First-principles data

Calculations on trigonal Ge5Si in P3m1 (under biaxial strain of -2% in the (0001) plane) with PBEsol yield a cell volume per atom of 21.7 Å³/atom.

Experimentally, unstrained Ga2O3 (C2/m) has a volume of 10.44 Å³/atom (273 K, diffraction). Calculations on β-Ga2O3 in C2/m (under biaxial strain of +1.5% in the (001) plane) with PBEsol yield a cell volume per atom of 10.8 Å³/atom.